DFT results

crystal  space group  case  measured  functional  remark  result
Fe2AlO4 spinel  Fd-3m  -  -  r2SCAN  doubtful: it includes the strain energy of another functional's geometry  formation energy -2.19 eV atom⁻¹
SrMg₂P₂  P-3m1  -  -  r2SCAN  -  V/N 23.2 Å³/atom
L12 Ag₃Mg  Pm-3m  -  -  PBE  doubtful  density of electronic states g(E) within roughly 0.2 eV on either side of the Fermi level 0.297 states/eV per atom
Zn₂HgTe₃  I-4m2  -  -  HSE06@PBE  -  theoretical bandgap energy 1.27 eV
Cs₂LiOs₂O₆  R-3  -  -  PBE  -  density of electronic states g(E) within roughly 0.4 eV on either side of the Fermi level 0.661 states/eV per atom; degree of spin polarisation around E_F 5.24 %; highest spin magnetic moment among all atomic sites 0.129 Bohr magnetons
MgSc  Pm-3m  -  -  PET-OMAD-S (machine-learned potential)  without LO-TO splitting  highest Γ-point phonon frequency 258 1/cm
ZrSnHf2Si2O12  C2  -3% uniaxial strain along [010]  -  HSE06@PBE  -  theoretical smallest valence-to-conduction band gap at the same k-point 5.803 eV
Pd₂SnGe  Pmn2₁  uniaxial strain ε = -2% along [100]  -  PET-OMat-S (machine-learned potential)  -  energy relative to the unstrained structure 0.898 meV atom⁻¹; longitudinal stress in uniaxial tension (+) or compression (−) -0.791 GPa
ZrNb₃Al₂C₂  P3m1  at 1.5 GPa  -  MACE-MPA-0 (machine-learned potential)  -  V/N 15.2 Å³/atom
YFeO₃ (yttrium orthoferrite)  Pm-3m  -  -  HSE03  -  highest spin magnetic moment among all atomic sites 3.965 Bohr magnetons
ScZnAlC₂  P-4m2  at 12 GPa  -  PBEsol  -  (V − V_0)/V_0 -7.807 %
rutile-type zirconia  -  -  ZrO2 (P21/c): volume = 11.74 Å³/atom (diffraction)  CHGNet 0.3.0 (machine-learned potential)  -  V/N 13.3 Å³/atom